Computed values

Formula & Space group & Case & Method & Remark & Result & measured \\
\hline
S1 Te7 V2 W2 & P3m1 & biaxial ε$_∥$ = -1%, (0001) plane & r2SCAN+rVV10 & - & cell parameter a 3.481 Å; cell length c 27.95 Å; volumetric mass density 7.896 g/cm³; nearest-neighbor distance averaged over all atoms 2.657 Å; d$_{min}$(Te–first shell) 2.677 Å; longest Te bond length in the first coordination shell 2.733 Å & - \\
Sc4FeZn3 & P4/mmm & - & DFT (PBEsol) & - & cell parameter a 3.200 Å; cell length c 13.34 Å; volumetric mass density 5.248 g/cm³; nearest-neighbor distance averaged over all atoms 2.786 Å & - \\
Pb$_{2}$Zr$_{3}$O$_{8}$ & C2/m, #12 & biaxial ε$_{∥}$ = +0.5%, (010) plane & hybrid DFT (HSE06) & - & cell parameter a 12.66 Å; length of lattice vector b 6.441 Å; cell length c 5.570 Å; volumetric mass density 6.357 g/cm³; nearest-neighbor distance averaged over all atoms 2.123 Å; d$_{min}$(O–first shell) 2.065 Å & - \\
C$_{2}$H$_{2}$N$_{6}$O$_{4}$ & P2$_{1}$/c, #14 & external pressure of 3 GPa & r2SCAN+D3(BJ) & - & cell parameter a 8.459 Å; length of lattice vector b 7.503 Å; cell length c 9.452 Å; volumetric mass density 2.160 g/cm³; nearest-neighbor distance averaged over all atoms 1.219 Å; d$_{min}$(C–first shell) 1.084 Å & C2H2N6O4 (P21/c): a = 9.213, b = 7.761, c = 10.18 Å (single crystal, 293 K, single-crystal X-ray diffraction, on the paper's own axes) \\
OsCl$_{4}$ & Cmmm, #65 & biaxial ε$_{∥}$ = +2%, (001) plane & HSE06+D3 & - & cell parameter a 8.238 Å; length of lattice vector b 8.890 Å; cell length c 3.580 Å; volumetric mass density 4.206 g/cm³; nearest-neighbor distance averaged over all atoms 2.302 Å; d$_{min}$(Cl–first shell) 2.253 Å & OsCl4 (Cmmm): a = 7.929, b = 8.326, c = 3.56 Å (experimental cell quoted from Inorg. Chem. 16, on the paper's own axes); unstrained OsCl4 (cubic, P4332): density = 4.38 g/cm³ \\
Mo$_{3}$Se$_{2}$S$_{2}$Te$_{2}$ & Cm, #8 & external pressure of 3 GPa & r2SCAN+rVV10 & - & cell parameter a 12.86 Å; length of lattice vector b 3.310 Å; cell length c 9.956 Å; volumetric mass density 7.027 g/cm³; nearest-neighbor distance averaged over all atoms 2.493 Å; d$_{min}$(S–first shell) 2.399 Å & - \\
ordered Ga$_{0.75}$Al$_{0.25}$P$_{0.25}$Sb$_{0.75}$ & R3m, #160 & - & DFT (r2SCAN) & - & cell parameter a 4.236 Å; cell length c 41.41 Å; volumetric mass density 4.896 g/cm³; nearest-neighbor distance averaged over all atoms 2.545 Å; d$_{min}$(Al–first shell) 2.365 Å; longest Al bond length in the first coordination shell 2.628 Å & - \\
Mo$_{6}$Al$_{7}$ & R$\bar{3}$m, #166 & - & DFT (r2SCAN) & - & cell parameter a 5.025 Å; cell length c 26.41 Å; volumetric mass density 6.594 g/cm³; nearest-neighbor distance averaged over all atoms 2.547 Å; d$_{min}$(Mo–first shell) 2.490 Å; longest Mo bond length in the first coordination shell 3.159 Å & - \\
B20 CrSi & - & biaxial ε$_{∥}$ = +1.5%, (111) plane & DFT (r2SCAN) & - & cell parameter a 4.588 Å; volumetric mass density 5.510 g/cm³; nearest-neighbor distance averaged over all atoms 2.297 Å; d$_{min}$(Cr–first shell) 2.275 Å; longest Cr bond length in the first coordination shell 2.866 Å; out-of-plane strain ε$_{⊥}$ for the (111) orientation -1.020 % & unstrained CrSi (B20 (FeSi type), P213): a = 4.629 Å (X-ray diffraction); unstrained CrSi (P213): density = 5.43 g/cm³ (pycnometry) \\
C$_{18}$H$_{22}$Al$_{2}$O$_{4}$Se$_{2}$ & P$\bar{1}$, #2 & - & HSE06+D3 & - & cell parameter a 7.184 Å; length of lattice vector b 8.133 Å; cell length c 9.796 Å; volumetric mass density 1.600 g/cm³; nearest-neighbor distance averaged over all atoms 1.185 Å; d$_{min}$(Se–first shell) 1.900 Å & a = 7.582, b = 7.859, c = 9.786 Å (single crystal, 163 K, single-crystal X-ray diffraction, on the paper's own axes) \\
Ni$_{5}$In$_{3}$ & Cmmm, #65 & biaxial ε$_{∥}$ = +1.6%, (010) plane & DFT (r2SCAN) & doubtful & cell parameter a 7.091 Å & - \\
Ti$_{2}$W$_{3}$Ni & C2, #5 & external pressure of 4 GPa & DFT (r2SCAN) & - & cell parameter a 5.212 Å; length of lattice vector b 7.966 Å; cell length c 5.019 Å; volumetric mass density 12.93 g/cm³; nearest-neighbor distance averaged over all atoms 2.600 Å; d$_{min}$(Ti–first shell) 2.598 Å & - \\
CaUSi$_{4}$ & Pmma, #51 & - & DFT (PBEsol) & not the ground state & cell parameter a 3.919 Å; length of lattice vector b 3.979 Å; cell length c 14.04 Å; volumetric mass density 5.924 g/cm³; nearest-neighbor distance averaged over all atoms 2.539 Å & - \\
La$_{2}$NiCuGe$_{2}$ & P$\bar{6}$m2, #187 & - & DFT (PBEsol) & - & cell parameter a 4.161 Å; cell length c 8.392 Å; volumetric mass density 7.197 g/cm³; nearest-neighbor distance averaged over all atoms 2.649 Å; d$_{min}$(Ge–first shell) 2.402 Å; longest Ge bond length in the first coordination shell 2.402 Å & - \\
GaB2N2As & Fmm2 & - & r2SCAN+rVV10 & - & cell parameter a 6.227 Å; length of lattice vector b 9.441 Å; cell length c 5.016 Å; volumetric mass density 4.376 g/cm³; nearest-neighbor distance averaged over all atoms 1.623 Å & - \\
ordered Cd$_{0.8}$Hg$_{0.2}$Se$_{0.4}$Te$_{0.6}$ & R3m, #160 & external pressure of 2 GPa & hybrid DFT (HSE06) & - & cell parameter a 4.463 Å; cell length c 54.65 Å; volumetric mass density 6.293 g/cm³; nearest-neighbor distance averaged over all atoms 2.700 Å; d$_{min}$(Se–first shell) 2.630 Å; longest Se bond length in the first coordination shell 2.682 Å & - \\
Y$_{3}$Pt$_{2}$In$_{3}$ & P$\bar{6}$2m, #189 & - & DFT (PBEsol) & - & cell parameter a 7.619 Å; cell length c 3.593 Å; volumetric mass density 9.205 g/cm³; nearest-neighbor distance averaged over all atoms 2.940 Å & - \\
tellurite (TeO$_{2}$) & - & biaxial ε$_{∥}$ = -4.5%, (001) plane & HSE06+D3 & - & cell parameter a 5.221 Å; length of lattice vector b 5.339 Å; cell length c 12.83 Å; volumetric mass density 5.929 g/cm³; nearest-neighbor distance averaged over all atoms 1.898 Å; d$_{min}$(Te–first shell) 1.895 Å & TeO2 (Pbca): a = 5.464, b = 5.607, c = 12.035 Å (diffraction, on the paper's own axes); unstrained TeO2 (tellurite, Pbca): density = 5.751 g/cm³ (298 K, X-ray cell volume) \\
PbSiC2 & Pmm2 & - & r2SCAN+rVV10 & - & cell parameter a 2.671 Å; length of lattice vector b 3.138 Å; cell length c 7.478 Å; volumetric mass density 6.870 g/cm³; nearest-neighbor distance averaged over all atoms 1.890 Å & - \\
Hf$_{3}$VCo$_{4}$ & P4/mmm, #123 & biaxial ε$_{∥}$ = -1%, (001) plane & DFT (PBEsol) & - & cell parameter a 3.039 Å; cell length c 12.32 Å; volumetric mass density 12.00 g/cm³; nearest-neighbor distance averaged over all atoms 2.618 Å; d$_{min}$(V–first shell) 2.514 Å; longest V bond length in the first coordination shell 2.514 Å & - \\
TiNi$_{4}$In$_{3}$ & I4/mmm, #139 & - & DFT (r2SCAN) & - & cell parameter a 4.355 Å; cell length c 12.33 Å; volumetric mass density 8.908 g/cm³; nearest-neighbor distance averaged over all atoms 2.635 Å & - \\
Ta$_{2}$Cu$_{3}$ & I4/mmm, #139 & - & DFT (r2SCAN) & - & cell parameter a 2.769 Å; cell length c 18.48 Å; volumetric mass density 12.95 g/cm³; nearest-neighbor distance averaged over all atoms 2.643 Å & - \\
C$_{2}$H$_{5}$N$_{7}$O$_{4}$ & P2$_{1}$/c, #14 & external pressure of 1 GPa & r2SCAN+D3(BJ) & - & cell parameter a 7.706 Å; length of lattice vector b 9.776 Å; cell length c 8.380 Å; volumetric mass density 2.011 g/cm³; nearest-neighbor distance averaged over all atoms 1.179 Å; d$_{min}$(N–first shell) 1.023 Å & - \\
Hf$_{2}$TiSSe$_{5}$ & P3m1, #156 & biaxial ε$_{∥}$ = +1.5%, (0001) plane & HSE06+D3 & - & cell parameter a 3.714 Å; cell length c 18.57 Å; volumetric mass density 6.228 g/cm³; nearest-neighbor distance averaged over all atoms 2.607 Å; d$_{min}$(Se–first shell) 2.582 Å; longest Se bond length in the first coordination shell 2.667 Å & - \\
Cd7STe6 & R3m & -0.5% biaxial strain in the (0001) plane & hybrid DFT (HSE06) & - & cell parameter a 4.550 Å; cell length c 78.79 Å; volumetric mass density 5.589 g/cm³; nearest-neighbor distance averaged over all atoms 2.770 Å; d$_{min}$(S–first shell) 2.552 Å; longest S bond length in the first coordination shell 2.702 Å & - \\
Y$_{3}$GaO$_{6}$ & Cmc2$_{1}$, #36 & external pressure of 5 GPa & DFT (r2SCAN) & - & cell parameter a 8.751 Å; length of lattice vector b 10.97 Å; cell length c 5.364 Å; volumetric mass density 5.579 g/cm³; nearest-neighbor distance averaged over all atoms 2.019 Å; d$_{min}$(Y–first shell) 2.176 Å & Y3GaO6 (Cmc21): a = 8.843, b = 11.098, c = 5.398 Å (powder, 295 K, X-ray diffraction, on the paper's own axes) \\
Bi$_{3}$Se$_{4}$ & R$\bar{3}$m, #166 & external pressure of 1 GPa & r2SCAN+D3(BJ) & - & cell parameter a 4.309 Å; cell length c 36.91 Å; volumetric mass density 7.913 g/cm³; nearest-neighbor distance averaged over all atoms 2.895 Å; d$_{min}$(Se–first shell) 2.845 Å; longest Se bond length in the first coordination shell 3.144 Å & Bi3Se4 (R-3m) at ambient pressure: a = 4.23, c = 40.4 Å (powder XRD) \\
Ni$_{5}$In & Cmmm, #65 & ferromagnetic order & DFT (PBEsol) & - & cell parameter a 3.638 Å; length of lattice vector b 10.72 Å; cell length c 3.615 Å; volumetric mass density 9.615 g/cm³; nearest-neighbor distance averaged over all atoms 2.466 Å & - \\
Na3Li5MnO6 & Cmc21 & - & PBE+U & - & cell parameter a 9.755 Å; length of lattice vector b 5.910 Å; cell length c 12.63 Å & - \\
SbTeSe4 & C2/c & +0.75% biaxial strain in the (001) plane & r2SCAN+D3(BJ) & - & cell parameter a 13.53 Å; length of lattice vector b 7.833 Å; cell length c 12.47 Å; volumetric mass density 5.778 g/cm³; nearest-neighbor distance averaged over all atoms 2.795 Å; d$_{min}$(Te–first shell) 2.795 Å & - \\
W$_{2}$Mo$_{2}$Ni & P1, #1 & biaxial ε$_{∥}$ = +1.5%, (001) plane & DFT (r2SCAN) & - & cell parameter a 3.252 Å; length of lattice vector b 5.007 Å; cell length c 5.164 Å; volumetric mass density 13.60 g/cm³; nearest-neighbor distance averaged over all atoms 2.655 Å; d$_{min}$(W–first shell) 2.649 Å & - \\
kotulskite (PdTe) & P6$_{3}$/mmc, #194 & - & DFT (r2SCAN) & - & cell parameter a 4.184 Å; cell length c 5.741 Å; volumetric mass density 8.929 g/cm³; nearest-neighbor distance averaged over all atoms 2.810 Å; shortest Pd–X distance (X any atom) 2.810 Å & a = 4.152, c = 5.671 Å (NiAs-type hexagonal, powder X-ray diffraction), density = 9.18 g/cm³ (kotulskite, nickeline type) \\